First-principles data

According to HISS, the (010) NaSnF<sub>2</sub>Cl surface in No. 11 (9.9 Å film) has an E<sub>vac</sub> − E<sub>CBM</sub> of 1.46 eV.
At the hybrid DFT (HSE06) level, the (11-20) surface of Cd4Se3Te in R3m (8.7 Å film) shows an E<sub>vac</sub> − E<sub>CBM</sub> of 3.96 eV.
According to hybrid DFT (HSE06), the (11-20) TiSiC<sub>2</sub> surface in No. 156 (6.5 Å film) has an E<sub>vac</sub> − E<sub>CBM</sub> of 2.95 eV.
According to TM, the (010) surface of SrH2PbO2Br2 in Cm (10.1 Å film) has an E<sub>vac</sub> − E<sub>CBM</sub> of 2.17 eV.
At the DFT (LDA) level, a two-dimensional structure of Sn<sub>3</sub>ZnO<sub>4</sub> in No. 38 (1 layer) (remark: doubtful) shows an E<sub>vac</sub> − E<sub>CBM</sub> of 2.68 eV.
At the r²SCAN+D3(BJ) level, a sheet of PbZnTe2 in R3m (2 layers) (remark: doubtful) shows an E<sub>vac</sub> − E<sub>CBM</sub> of 4.26 eV.
According to DFT (r2SCAN), a two-dimensional structure of ordered SnS<sub>1.5</sub>Te<sub>0.5</sub> (remark: doubtful) has an E<sub>vac</sub> − E<sub>CBM</sub> of 5.67 eV.
According to TM, the (11-20) ordered Ga<sub>0.25</sub>Al<sub>0.75</sub>P<sub>0.75</sub>As<sub>0.25</sub> surface in No. 156 (3.9 Å film) has an E<sub>vac</sub> − E<sub>CBM</sub> of 3.74 eV.
At the optPBE-vdW level, a two-dimensional structure of AgGaP<sub>2</sub>Se<sub>6</sub> in No. 163 (2 layers) shows an E<sub>vac</sub> − E<sub>CBM</sub> of 5.00 eV.
According to r²SCAN+rVV10, a two-dimensional structure of HfPt<sub>2</sub>S<sub>3</sub>Se<sub>3</sub> in No. 8 (1 layer) (remark: doubtful) has an E<sub>vac</sub> − E<sub>CBM</sub> of 4.88 eV.
At the N12 level, a two-dimensional structure of NaH<sub>2</sub>I in No. 11 (3 layers) shows an E<sub>vac</sub> − E<sub>CBM</sub> of 1.32 eV.
According to HSE12s, a (001) film of FeF2 (about 10 Å thick) (remark: not the ground state; doubtful: this k-mesh is coarse for a metal) has an E<sub>vac</sub> − E<sub>CBM</sub> of 2.82 eV.
According to MS1, a two-dimensional structure of MoTe<sub>2</sub> in No. 186 (2 layers) has an E<sub>vac</sub> − E<sub>CBM</sub> of 3.86 eV. Experiment gives MoTe2 (P63/mmc) an electron affinity of 4.14 eV (film, 5.6 nm, UPS valence edge combined with the Tauc gap).
At the rVV10 level, a two-dimensional structure of WMo<sub>2</sub>S<sub>3</sub>Te<sub>3</sub> in No. 8 (1 layer) (remark: doubtful) shows an E<sub>vac</sub> − E<sub>CBM</sub> of 4.91 eV.
According to HSEsol, the (11-20) SrTiSb<sub>2</sub> surface in No. 166 (8.2 Å film) (remark: doubtful: this k-mesh is coarse for a metal) has an E<sub>vac</sub> − E<sub>CBM</sub> of 3.44 eV.
At the DFT (LDA) level, a sheet of WMoS2Te2 in Pm (1 layer) shows an E<sub>vac</sub> − E<sub>CBM</sub> of 3.90 eV.
According to HSEsol, the (110) Ag<sub>2</sub>PdSnF<sub>8</sub> surface in No. 2 (3.7 Å film) has an E<sub>vac</sub> − E<sub>CBM</sub> of 4.68 eV.
At the DFT (r2SCAN) level, a (11-20)-oriented slab of SrMgZn<sub>2</sub>Ge<sub>2</sub> (about 9 Å thick (on the ordered crystal's own axes)) shows an E<sub>vac</sub> − E<sub>CBM</sub> of 3.21 eV.
At the TASK level, a sheet of SnPt3S8 shows an E<sub>vac</sub> − E<sub>CBM</sub> of 4.51 eV.
According to MGGAC, a two-dimensional structure of ordered In<sub>0.5</sub>Ga<sub>0.5</sub>Cl<sub>3</sub> has an E<sub>vac</sub> − E<sub>CBM</sub> of 3.56 eV.
According to PBEsol+U, the (100) ordered Mg<sub>0.5</sub>Zn<sub>0.5</sub>O surface in No. 129 (9.0 Å film) has an E<sub>vac</sub> − E<sub>CBM</sub> of 3.74 eV.
According to MS-PBEl, the (11-20) CsScCdCl<sub>6</sub> surface in No. 149 (13.3 Å film) has an E<sub>vac</sub> − E<sub>CBM</sub> of 3.46 eV.
According to HSEsol, a neutral Pb antisite on the Sn site (PbSn) in a sheet of PbSnSe<sub>2</sub> (36-atom cell) (remark: doubtful) has an E<sub>vac</sub> − E<sub>CBM</sub> of 4.84 eV.
At the DFT (PBEsol) level, the (110) surface of Gd2Ge2O7 in C2/m (5.5 Å film) shows an E<sub>vac</sub> − E<sub>CBM</sub> of 3.61 eV.
At the DFT (r2SCAN) level, the (010) Cs<sub>2</sub>TlAs surface in No. 38 (5.6 Å film) shows an E<sub>vac</sub> − E<sub>CBM</sub> of 0.80 eV.
At the DFT (PBEsol) level, the (010) AuCuF<sub>6</sub> surface in No. 14 (5.5 Å film) shows an E<sub>vac</sub> − E<sub>CBM</sub> of 8.43 eV.
At the rVV10 level, a two-dimensional structure of Zr<sub>2</sub>TiSe<sub>6</sub> in No. 162 (1 layer) shows an E<sub>vac</sub> − E<sub>CBM</sub> of 5.37 eV.
According to optPBE-vdW, the (001) SrH<sub>4</sub>N<sub>2</sub> surface in No. 141 (8.2 Å film) has an E<sub>vac</sub> − E<sub>CBM</sub> of 2.13 eV.
At the HISS level, the (100) surface of BaYNO in Pca21 (10.7 Å film) shows an E<sub>vac</sub> − E<sub>CBM</sub> of 1.14 eV.
At the WC level, the (010) ordered GeS<sub>0.5</sub>Se<sub>0.25</sub>Te<sub>0.25</sub> surface in No. 11 (5.9 Å film) shows an E<sub>vac</sub> − E<sub>CBM</sub> of 4.17 eV.
At the HSE12 level, the (11-20) CeTi<sub>2</sub>O<sub>6</sub> surface in No. 162 (5.1 Å film) shows an E<sub>vac</sub> − E<sub>CBM</sub> of 4.07 eV.
According to rev-vdW-DF2+U, a two-dimensional structure of FeC<sub>6</sub>Sn<sub>2</sub>N<sub>6</sub> in No. 147 (1 layer) has an E<sub>vac</sub> − E<sub>CBM</sub> of 1.90 eV.